Simulation summary

r2SCAN, from the optical spectrum predicts that TiHg [No. 123] has an ω_p,intra of 4.37 eV.
r2SCAN, from the optical spectrum gives Re2SbO6 [No. 15] an ω_p,intra of 2.49 eV.
r2SCAN+rVV10, from the optical spectrum predicts that Er6Ga2Al [No. 71] has an ω_p,intra of 1.43 eV.
r2SCAN, from the optical spectrum gives Ti3Mo2Si3 [Amm2] an ω_p,intra of 2.03 eV.
r2SCAN+rVV10, from the optical spectrum predicts that Ti5Te4 [No. 87] has an ω_p,intra of 1.27 eV.
r2SCAN, from the optical spectrum predicts that TaZn2Ga [No. 123] has an ω_p,intra of 5.37 eV.
r2SCAN+rVV10, from the optical spectrum gives Zr2CuSb3 [No. 115] (wavelength: 830, thickness: 10) an ω_p,intra of 3.62 eV.
r2SCAN+rVV10, from the optical spectrum predicts that Ti3Sn [No. 63] has an ω_p,intra of 1.83 eV.
r2SCAN+rVV10, from the optical spectrum predicts that CuSn2Sb3 [No. 160] has an ω_p,intra of 7.72 eV.
r2SCAN+rVV10, from the optical spectrum predicts that AgTe3 [Im-3m] has an ω_p,intra of 6.81 eV.
r2SCAN, from the optical spectrum predicts that Li2Cu2Si [No. 166] has an ω_p,intra of 6.87 eV.
r2SCAN, from the optical spectrum gives RhPdSn [No. 62] an ω_p,intra of 4.15 eV.
r2SCAN, from the optical spectrum predicts that Zr6NiGa2 [P-62m] has an ω_p,intra of 3.89 eV.
r2SCAN, from the optical spectrum predicts that Na3Ta12O31 [Pm] has an ω_p,intra of 1.20 eV.
r2SCAN, from the optical spectrum gives ordered Zr0.25Ti0.75N [No. 65] an ω_p,intra of 7.24 eV.
r2SCAN, from the optical spectrum gives ScZr2In [No. 139] an ω_p,intra of 3.36 eV.
r2SCAN, from the optical spectrum gives delta-NiIn [Pm-3m] an ω_p,intra of 6.97 eV.
r2SCAN, from the optical spectrum predicts that Fe5Al2B [I4/mcm] has an ω_p,intra of 2.99 eV.
r2SCAN+rVV10, from the optical spectrum gives Pd6Se [No. 62] an ω_p,intra of 2.58 eV.
r2SCAN, from the optical spectrum gives Bi12ScO20 [I23] an ω_p,intra of 1.17 eV.
r2SCAN, from the optical spectrum gives Pm2Au5 [No. 72] an ω_p,intra of 3.38 eV.
r2SCAN, from the optical spectrum gives Zr5Al3 [No. 140] an ω_p,intra of 2.36 eV.
PBEsol, from the optical spectrum predicts that Li6Sr5 [No. 65] (wavelength: 555, thickness: 10) has an ω_p,intra of 3.44 eV.
r2SCAN, from the optical spectrum predicts that Sc2CBi [No. 194] has an ω_p,intra of 4.34 eV.
r2SCAN+rVV10, from the optical spectrum gives IST (In3SbTe2) [No. 71] an ω_p,intra of 5.85 eV.
r2SCAN, from the optical spectrum gives anti-ThCr2Si2-type Er2BiO2 an ω_p,intra of 4.91 eV.
r2SCAN, from the optical spectrum predicts that TiTa3N4 [No. 221] has an ω_p,intra of 10.35 eV.
r2SCAN+rVV10, from the optical spectrum predicts that Mn2Al [No. 139] has an ω_p,intra of 4.07 eV.
PBEsol, from the optical spectrum predicts that orthorhombic Tm-123 (wavelength: 555, thickness: 200) has an ω_p,intra of 3.23 eV.
r2SCAN, from the optical spectrum gives HfTaB2 [No. 38] an ω_p,intra of 5.09 eV.
r2SCAN+rVV10, from the optical spectrum gives Hf4CN [No. 65] an ω_p,intra of 4.28 eV.
r2SCAN, from the optical spectrum gives hafnium mononitride (HfN) [No. 194] an ω_p,intra of 2.55 eV. In the lab, HfN (Fm-3m) shows a plasma energy of 8.09 eV (film, 295 K, Drude-Lorentz fit to published optical spectra).